{"compound": "GeSi3O8", "space_group": "No. 47", "system": "shear strain of +2.25% between the [001] and [100] directions", "method": "DFT-PBE", "lowest optical phonon at the zone centre (negative if imaginary) [cm⁻¹]": 189.7}
{"compound": "GeO2", "space_group": "No. 9", "system": "+0.75% biaxial strain parallel to (001)", "experiment": "unstrained GeO2 (P42/mnm): volume = 9.20 Å³/atom (diffraction)", "method": "DFT-PBE", "volume [Å³/atom]": 17}
{"compound": "LaGdCuO4", "space_group": "No. 107", "method": "MACE-MPA-0 (machine-learned potential)", "elastic constant C44 [GPa]": 35.50}
{"compound": "RhPt", "space_group": "R-3m", "method": "SCAN", "volume [Å³/atom]": 14}
{"compound": "B2 NiTi", "method": "DFT-PBEsol", "density of states within about 0.2 eV of the Fermi level [states/eV per atom]": 1.367, "mean Fermi velocity [10⁵ m/s]": 3.460}
{"compound": "Pb2Si", "space_group": "No. 44", "system": "at 4 GPa", "method": "LAK", "volume [Å³/atom]": 33}
{"compound": "CaAg", "space_group": "No. 63", "method": "SCAN", "remark": "doubtful", "density of states within about 0.2 eV of the Fermi level [states/eV per atom]": 0.513}
{"compound": "In4Al2B2Sb3As5", "space_group": "No. 6", "method": "DFT-r2SCAN", "formation energy [eV/atom]": -0.1}
{"compound": "Al4Te2SeS", "space_group": "No. 156", "method": "PET-OMAD-S+D3(BJ) (machine-learned potential)", "remark": "without LO-TO splitting", "highest zone-center phonon [cm-1]": 453}
{"compound": "NaH2AlCO5", "space_group": "No. 74", "system": "ε_[001] = +1%, uniaxial", "method": "DFT-PBEsol", "remark": "doubtful", "electron effective mass [m_e]": 1.58}
{"compound": "NbWV2S8", "space_group": "No. 187", "system": "FM state", "method": "rSCAN", "magnetic moment [μB/atom]": 0.2}
{"compound": "PdNiSi", "space_group": "No. 189", "method": "DFT-PBEsol", "density of states within about 0.2 eV of the Fermi level [states/eV per atom]": 0.239}